At the r2SCAN+rVV10 level, PdS (P42/mmc) shows a bulk modulus B_0 of 115 GPa.

According to r²SCAN, Cs2Cu7Nb3Te12 (#44) has a bulk modulus B_0 of 21 GPa.

At the r²SCAN level, Sn4MoO11 (#2) shows a bulk modulus B_0 of 158 GPa.

According to r2SCAN+rVV10, NaGeTe2 (#13) has a bulk modulus B_0 of 22 GPa.

Experimentally, Li2O2 (P63/mmc) has a bulk modulus of 94.77 GPa (powder, synchrotron XRD in a diamond anvil cell to 57 GPa). According to r²SCAN, Li2O2 (C2/m) has a bulk modulus B_0 of 73 GPa.

At the r²SCAN level, TaSiAs (#129) shows a bulk modulus B_0 of 170 GPa.

At the r2SCAN+rVV10 level, Ti3Ru2RhSiP2 (#38) shows a bulk modulus B_0 of 230 GPa.

According to r²SCAN, W3Mn (Fm-3m) has a bulk modulus B_0 of 252 GPa.

At the r2SCAN+U level, Tl2TiO3 (Pnma) shows a bulk modulus B_0 of 25 GPa.

At the r²SCAN level, HfTa4C3 (#166) shows a bulk modulus B_0 of 265 GPa.

Measurements on ZrN (Fm-3m) find a bulk modulus of 216 GPa (single crystal, from measured single-crystal elastic constants). At the r2SCAN+rVV10 level, ZrN (#194) shows a bulk modulus B_0 of 264 GPa.

According to r²SCAN, Zr2TaB6 (P6/mmm) has a bulk modulus B_0 of 266 GPa.

According to r2SCAN+U, ordered spinel Li2NiGe3O8 has a bulk modulus B_0 of 148 GPa.

At the r²SCAN level, Sc4O3N (Pm-3m) shows a bulk modulus B_0 of 200 GPa.

At the r2SCAN+rVV10 level, SrPb4Te5 (#139) shows a bulk modulus B_0 of 43 GPa.

According to r2SCAN+D4, HfGeTe (#129) has a bulk modulus B_0 of 46 GPa.

According to r²SCAN, Ca5Al2P6 (#55) has a bulk modulus B_0 of 63 GPa.

At the r2SCAN+rVV10 level, SnSb2 (P4/mmm) shows a bulk modulus B_0 of 61 GPa.

At the r²SCAN level, NiBe2 (#227) shows a bulk modulus B_0 of 171 GPa.

According to r²SCAN, LuPd2Ag2 (C2/m) has a bulk modulus B_0 of 120 GPa.

According to r²SCAN, Cu2SiS3 (Imm2) has a bulk modulus B_0 of 89 GPa.

At the r²SCAN level, CoZnGa2 (#136) shows a bulk modulus B_0 of 114 GPa.

At the r2SCAN+U level, NiV2O6 (#12) shows a bulk modulus B_0 of 65 GPa.

At the r²SCAN level, Li2Rh (P6/mmm) shows a bulk modulus B_0 of 70 GPa.

According to r²SCAN, LiSbP2S6 (#146) has a bulk modulus B_0 of 17 GPa.

According to r²SCAN, AgSbO3 (#201) has a bulk modulus B_0 of 98 GPa.

According to r²SCAN, RuIr2ZnGa2Ge2 (#52) has a bulk modulus B_0 of 177 GPa.

At the r2SCAN+rVV10 level, Zr3Ag (#221) shows a bulk modulus B_0 of 103 GPa.

According to r²SCAN, CoNi2 (#164) has a bulk modulus B_0 of 220 GPa.

At the r²SCAN level, BaZnF4 (#36) shows a bulk modulus B_0 of 62 GPa.

At the r²SCAN level, Ni3Be2Zn (P-3m1) shows a bulk modulus B_0 of 184 GPa.

According to r²SCAN, MnSi3P5 (#1) has a bulk modulus B_0 of 120 GPa.